| compound | symmetry | system | experimental value | method | remark | average volume per atom [Å³ per atom] |
|---|---|---|---|---|---|---|
| Cd4OTe3 | P3m1, trigonal | - | - | r2SCAN | - | 30.2 |
| WCo4Ga3 | P4/mmm | - | - | PET-OMat-S (machine-learned potential) | - | 12.2 |
| Ti3Co3GeSi2 | P-6 | -1.5% uniaxial strain along [0001] | - | SevenNet-0 (machine-learned potential) | - | 13.2 |
| VPt3Se4Te4 | P3m1, trigonal | AFM, alternating (10-10) planes | - | r2SCAN+D3(BJ) | - | 23.0 |
| Cd4SnSiO8 | P2/m, monoclinic | 1.5 GPa | - | MACE-MPA-0 (machine-learned potential) | - | 12.2 |
| InGa2 | I4/mmm | +2% biaxial strain in the (001) plane | - | BEEF-vdW | doubtful: the k-mesh, or the interpolation on it, may be too coarse | 23.2 |
| BeO | P42/mnm, tetragonal | -0.5% biaxial strain parallel to (001) | unstrained BeO (P42/mnm): volume = 6.97 Å³/atom (diffraction) | Tersoff (force field) | - | 7.9 |
| CsInI3 | R-3, rhombohedral | - | - | r2SCAN | - | 45.7 |
| BaPbSn2O6 | P4/mmm | - | - | r2SCAN | - | 13.9 |
| CaFeIrGe2 | C2 | - | - | PET-OMat-S (machine-learned potential) | - | 17.6 |
| Fe4CoAl2 | R-3m, rhombohedral | - | - | MACE-MPA-0 (machine-learned potential) | - | 11.9 |
| RbZnAuTe2 | Cmme, orthorhombic | -2.4% biaxial strain parallel to (010) | - | CHGNet 0.3.0 (machine-learned potential) | - | 34.6 |
| SiCl4 | I-43m, cubic | - | - | LDA | - | 29.0 |
| HfZr2Zn3 | I4/mmm, tetragonal | I4/mmm atomic arrangement with 67% mixed pairs | - | r2SCAN | - | 18.1 |
| Cu2Al3 | P-3m1, trigonal | - | - | PET-OMAD-S (machine-learned potential) | - | 14.5 |
| ZrPdAuTl | F-43m, cubic | - | - | SevenNet-0 (machine-learned potential) | - | 19.7 |
| InAl7N2P6 | Pmm2, orthorhombic | uniaxial [010] strain of +2.4% | - | r2SCAN | - | 18.2 |
| B2PAs | I-42d, tetragonal | - | - | r2SCAN | - | 12.6 |
| NbWAl2Rh2 | Imm2, orthorhombic | - | - | r2SCAN | - | 14.8 |
| Hf4Ta4TeSe3 | I4mm, tetragonal | - | - | BEEF-vdW | - | 21.9 |
| B2 TiRu | Pm-3m | -0.5% uniaxial strain along [111] | unstrained TiRu (Pm-3m): volume = 14.47 Å³/atom (diffraction) | TPSS | - | 14.3 |
| Au2InGa2 | P63/mmc, hexagonal | - | - | r2SCAN | - | 20.2 |
| CoPt2Pd2 | I4/mmm | - | - | r2SCAN | - | 14.4 |
| Co4CuNiAl2 | Cmmm, orthorhombic | - | - | PBEsol | - | 11.1 |
| HfZrPt2Pd4 | P4/mmm | +1.6% biaxial strain in the (110) plane | - | r2SCAN | - | 16.2 |
| Xe | Fm-3m, cubic | - | - | PET-MAD-S 1.6+D3(BJ) (machine-learned potential) | - | 59.0 |
| Ti2Pt2SiGe | P21/m, monoclinic | 8 GPa | - | GAM | - | 14.4 |
| Hf3B4 | Immm, orthorhombic | - | - | PBEsol | - | 11.4 |
| SnGeSi2O8 | P3 | - | - | PET-OMAD-S (machine-learned potential) | - | 17.9 |
| LaNiAs | P63/mmc, hexagonal | - | - | rMS-RPBEl | - | 20.4 |
| Pb3SiC | Ima2 | - | - | PET-OMAD-S (machine-learned potential) | - | 22.7 |
| RhNiCu2Al4 | Imm2, orthorhombic | - | - | PBEsol | - | 12.7 |